DFT results

Calculations on HfFeCoNi (Pmm2) with MACE-MPA-0 (machine-learned potential) yield an E_form of -0.17 eV per atom.
With GGA-PBE, we obtain for PtCu (Amm2) (remark: doubtful: it includes the strain energy of another functional's geometry) an E_form of 0.06 eV per atom.
With DFT-LDA, we obtain for RuNiSi4 (P4/mmm) an E_form of -0.43 eV per atom.
With r2SCAN+rVV10, we obtain for NbReS2Se2 (P3m1) (remark: doubtful: it includes the strain energy of another functional's geometry) an E_form of -0.70 eV per atom.
With PET-MAD-S 1.6 (machine-learned potential), we obtain for InScN2 (P3m1) (P3m1 order with 38% unlike pairs) an E_form of -1.03 eV per atom.
Calculations on Fe2Co3Ni3 (Fmmm) with PET-OMat-S (machine-learned potential) yield an E_form of -0.05 eV per atom.
With GGA-PBE, we obtain for Lu2VAl8 (P4/mmm) an E_form of -0.26 eV per atom.
Calculations on a freestanding sheet of Mo2TaS5Se with GGA-PBEsol (remark: doubtful: it includes the strain energy of another functional's geometry) yield an E_form of -0.96 eV per atom.
With GGA-PBEsol, we obtain for WP2 (C2/m) an E_form of -0.48 eV per atom.
Calculations on Hf2CoRu3Si4 (C222) with GGA-PBE yield an E_form of -0.72 eV per atom.
Calculations on Pb5GeSi2 (Cm) with GGA-PBE yield an E_form of 0.37 eV per atom.
With LAK, we obtain for Pb2ZrNbO6 (R3m) (remark: doubtful: it includes the strain energy of another functional's geometry) an E_form of -2.52 eV per atom.
Calculations on CSi9 (R3m) with GGA-PBE yield an E_form of 0.19 eV per atom.
With GGA-PBE, we obtain for HfSnO4 (P-4m2) (remark: doubtful: it includes the strain energy of another functional's geometry) an E_form of -2.43 eV per atom.
With GGA-PBE, we obtain for MnFePt2 (Pmmm) (remark: doubtful: it includes the strain energy of another functional's geometry) an E_form of -0.31 eV per atom.
With PET-OMAD-S (machine-learned potential), we obtain for ZrTaGe2 (Pmmm) an E_form of -0.38 eV per atom.
With PET-OMat-S (machine-learned potential), we obtain for Pt4S3Se5 (P3m1) (P3m1 order with 25% unlike pairs) (remark: doubtful: it includes the strain energy of another functional's geometry) an E_form of -0.37 eV per atom.
With r²SCAN, we obtain for ThIr2 (Fd-3m) an E_form of -0.87 eV per atom. As measured, it has a formation enthalpy of -234 kJ/mol (give or take 0.035, by high-temperature direct synthesis calorimetry).
With vdW-DF-cx, we obtain for CrFe2Co2Ni7 (P-4m2) an E_form of -0.02 eV per atom.
With r²SCAN, we obtain for SiC (P-6m2) (remark: doubtful: it includes the strain energy of another functional's geometry) an E_form of 1.12 eV per atom. As measured, SiC (phase not stated) has a formation enthalpy of -65.3 kJ/mol (298 K).
With GGA-PBE, we obtain for TiMn2Ir5C2 (P4/mbm) an E_form of 0.18 eV per atom.
With PBE+U, we obtain for KMnVF6 (Imma) an E_form of -3.12 eV per atom.
With PBE+D3(BJ), we obtain for Li4SrSe2F2 (P4/mmm) an E_form of -1.93 eV per atom.
With GGA-PBE, we obtain for Ta2TiSi6 (C222) an E_form of -0.52 eV per atom.
With GGA-PBE, we obtain for Cu2ClI (Pmc21) an E_form of -0.31 eV per atom.
With rSCAN, we obtain for TaNbP2 (C2/m) (remark: doubtful: it includes the strain energy of another functional's geometry) an E_form of -0.65 eV per atom.
With PET-OMAD-S (machine-learned potential), we obtain for K2As4S7 (C2/c) an E_form of -0.47 eV per atom.
With SCAN, we obtain for In2AlAsSb2 (I-4m2) (remark: doubtful: it includes the strain energy of another functional's geometry) an E_form of -0.22 eV per atom.
Calculations on Pb2HfSnS6 (Pmm2) with PET-OMat-S (machine-learned potential) yield an E_form of -0.67 eV per atom.
Calculations on Bi2SbTe3 (P-3m1) with rSCAN (remark: doubtful: it includes the strain energy of another functional's geometry) yield an E_form of 0.00 eV per atom.
With SevenNet-l3i5 (machine-learned potential), we obtain for CuCdZnO3 (P3m1) an E_form of -0.90 eV per atom.
With GGA-PBE, we obtain for MgSnO2 (R3m) an E_form of -1.73 eV per atom.